Computed values

- orthorhombic RbMgPO$_4$ (Pnma): r²SCAN volume per atom 16.5 Å³/atom
- tetragonal TaAs (I4$_1$md), (103) slab: r²SCAN r2SCAN molecular adsorption energy of H$_2$ -0.08 eV
- C15 HfW2 (Fd-3m), pH: 7: a Pourbaix diagram (r²SCAN, with tabulated energies of ions and oxides) Pourbaix decomposition energy at pH 7 and 1.23 V 9.06 eV atom⁻¹, atomic fraction lost to dissolution or gas evolution at pH 7 and 1.23 V (excluding O and H) 67 %, PBR based on oxygen-containing solid products (pH 7, 1.23 V) 0.6
- cubic Rb$_3$BiSe$_3$ (P2$_1$3), neutral vacant selenium site (Va$_{Se}$), Se-rich regime: r²SCAN+rVV10 E$_f$ 2.38 eV
- orthorhombic NdMg$_5$Ni (Cmcm), (001) slab, NSP calculation: r²SCAN surface energy γ 0.94 J m⁻²
- Gd2MoO6 (C2/c): r²SCANh (remark: the magnetic order is undecided) max. atomic moment 6.87 μ_B, saturation magnetisation μ_0M_s 0.00 T, magnetic energy difference ΔE = E$_{other}$ − E$_{FM}$ (lowest-energy other order) -1 meV per magnetic atom
- cubic Hf$_2$TaN$_4$ (Fd$\bar{3}$m), (111) slab, slab: large: RPBE energy of hydrogen adsorption with the revised Perdew–Burke–Ernzerhof (RPBE) functional -1.185 eV
- cubic ordered Ba$_{0.25}$Sr$_{0.75}$O (Pm$\bar{3}$m): a calculation of effective masses (r²SCAN on HSE06's structure, without spin-orbit coupling) splitting between the top two valence bands at the VBM 0.00 eV
- triclinic Ag$_{24}$ReP$_{23}$S$_{24}$ (P1): r²SCANh volume per atom 20.7 Å³/atom
- hexagonal TiCrAs (P$\bar{6}$2m): PBEsol shear modulus G 101 GPa, Young's modulus E 258 GPa
- rhombohedral Y$_2$Ti$_2$Co$_{15}$ (R$\bar{3}$m), (10$\bar{1}$4) slab: r²SCAN surface energy γ 2.25 J m⁻²
- Ba3In2O5F2 (I4/mmm): the study of doping limits (r²SCAN, against HSE06's band edges) n-type doping limit (E$_{CBM}$ − E$_F$) 0.98 eV
- hexagonal Zr$_3$Ti$_2$Ge$_3$ (P6$_3$/mcm), (10$\bar{1}$2) slab: r²SCAN work function 3.91 eV
- hexagonal Sr$_3$Co(CN)$_3$ (P6$_3$/m): an optimally tuned hybrid (PBE-based) tuned short-range Fock exchange fraction α 7.7 %, WF spread Ω for the orbital used to tune the hybrid 3.88 Å²
- orthorhombic Ni$_3$Sn$_2$Sb (Cmcm): r²SCAN (remark: +1.31 eV and +1.02 eV on other faces) difference in adsorption energy (H minus CO) at the r2SCAN level 1.04 eV
- Zr4SiC2 (Cmcm), (130) surface: r²SCAN (remark: on (130), with the saddle 0.66 eV below the gas) activation barrier E$_a$ for dissociative adsorption of NH$_3$(g) calculated with the r2SCAN functional 0.00 eV